LDA predicts that a (11-20)-oriented BaSrZnAl surface [R3m] (4.5 Å thick film) has a density of states within about 0.2 eV of the Fermi level of 1.156 states/eV per atom.
r2SCAN gives Sc substituting for Ti in Ti3Ir2Sn3 [P-62m] (1 in 9) a substitution energy of -0.54 eV.
r2SCAN predicts that ordered In0.25Ga0.25Al0.5P [P-4m2] has a calculated widest gap near the Fermi level of 1.829 eV and a calculated gap between filled and empty levels of 1.829 eV.
LDA gives CsRbKCdF5 [Imm2] an electron effective mass of 0.47 electron masses.
PBEsol predicts that a (010)-oriented Co3NiCu3 surface [Imm2] (3.5 Å thick film) has a magnetic moment of 0.86 μB per atom.
LDA gives a (001) film of Ge3Te4 (about 12 Å thick, with Se for the outermost Te) a work function of 5.31 eV.
HSEsol predicts that a Se substitutional on N in CaCo2B2N [I4/mmm] (1 of 5 replaced) (remark: doubtful: the cell isn't fully relaxed) has a density of states within about 0.4 eV of the Fermi level of 0.187 states/eV per atom, a spin polarisation near the Fermi level of -16.62 %, a net spin moment of the cell of 2.185 μB and a largest spin moment on one atom of 1.292 μB.
DD-PBE0 gives a Hg substitutional on Zn (site 4 of 4) in MgZn2O3 [Pm] (1 of 16 replaced) a calculated widest gap near the Fermi level of 3.602 eV and a calculated gap between filled and empty levels of 3.602 eV. Experimentally, MgZn2O3 (alloy, P63mc) has a band gap of 3.99 eV (film, optical transmission).
r2SCAN+D3(BJ) predicts that a P substitutional on O in rutile VO2 (1 of 16 replaced) has a substitution energy of 5.80 eV.
HSE06 predicts that a (100)-oriented KLiS surface [P4/nmm] (8.5 Å thick film) has an electron affinity of 1.31 eV.
HSE06 predicts that a (001)-oriented monazite-type SrSeO4 surface (3.5 Å thick film) has a calculated band gap of 5.97 eV.
HSE06 gives TaTiNb2Zn12 [I4/mmm] a calculated band gap of 0.00 eV.
SG4 gives MgZrSe2 [P63/mmc] (remark: doubtful: the gap is so narrow that the bands may be inverted) an electron effective mass of 0.57 electron masses.
PBEsol predicts that a Se substitutional on O in zircon (ZrSiO4) (1 of 32 replaced) (remark: doubtful: the cell isn't fully relaxed) has a substitution energy of 6.67 eV.
PBEsol gives a neutral S vacancy (next to 1 Bi and 2 Sb) in a sheet of ordered BiSbS1.5Te1.5 (20-site supercell, all Δμ = 0 relative to the elemental phases) a formation energy of 1.18 eV.
PET-OMat-S+D3(BJ) (machine-learned potential) gives SrBiVO5 [P-1] a volume of 15.8 Å³ per atom.
PBEsol+D3(BJ) predicts that a Bi substitutional on Ca in a sheet of CaMgSbI (1 of 8 replaced) (remark: doubtful) has a work function of 4.21 eV.
PBEsol predicts that HgSbAs [P3m1] has a lowest optical phonon at the zone centre (negative if imaginary) of 70.80 cm⁻¹.
r2SCAN gives a Sr substitutional on Ca in Ca2Pd3Bi [R-3m] (6.25% Sr doping) a lattice constant a of 5.696 Å, a lattice constant c of 13.60 Å, a mean distance from the doped site to its 16 nearest neighbours of 3.384 Å and a change in volume per atom of 0.517 %.
HSE06 predicts that ordered Cd0.25Zn0.75S0.5Se0.5 [Cm] has a calculated widest gap near the Fermi level of 2.351 eV and a calculated gap between filled and empty levels of 2.351 eV.
HSE06 gives a (100)-cut slab of Ta3V2C5 (around 9 Å thick, {211} surface in the parent cubic setting, substitutional W on the outermost Ta sites) a work function of 4.36 eV.
PBEsol predicts that Ba2EuCu6Al3 [C2/m] has a formation energy of -0.20 eV per atom.
PBEsol gives a (100)-oriented MgInAl surface [P4/nmm] (10.8 Å thick film) a surface energy of 0.70 J/m².
r2SCAN predicts that a (10-10) film of YbAuSb (about 8 Å thick, with Ag for the outermost Au) has a work function of 4.20 eV.
RS-DDH gives a Pb substitutional on vanadium in scheelite-type ScVO4 (1 of 4 replaced) a calculated widest gap near the Fermi level of 2.860 eV, a calculated gap between filled and empty levels of 0.328 eV, a net spin moment of the cell of 1 μB and a largest spin moment on one atom of 0.275 μB. As measured, undoped ScVO4 (I41/amd) has an optical gap of 3.49 eV (77 K, lowest band of the luminescence excitation spectrum).
PBEsol gives TiCuSb [I4/mmm] a volume of 16.8 Å³ per atom.
HISS gives an As substitutional on Ge (site 3 of 4) in Ge4C [R-3m] (1 of 24 replaced) a density of states within about 0.4 eV of the Fermi level of 0.127 states/eV per atom.
r2SCAN+D3(BJ)-ATM predicts that ordered CaSn0.5Si0.5O3 [C2/m] has a formation energy of -2.74 eV per atom.
r2SCAN+D3(BJ)-ATM gives the (110) surface of Al2NP [Pmc21] (12.0 Å film) a calculated smallest direct gap of 2.051 eV.
PBEsol gives neutral Y on the Fe site in Y2Fe2CSi2 [C2/m] (28-site supercell, all Δμ = 0 relative to the elemental phases) a formation energy of 4.23 eV.
r2SCAN gives a Mn substitutional on Cu in AgCuAl6 [Fm-3m] (1 of 4 replaced) (remark: doubtful) a substitution energy of -0.56 eV.
PBEsol+U gives neutral Se on the P site in Zn4P6N12Se [I-43m] (periodic cell with 46 atoms) a net spin moment of the cell of 0.999 μB and a largest spin moment on one atom of 0.146 μB.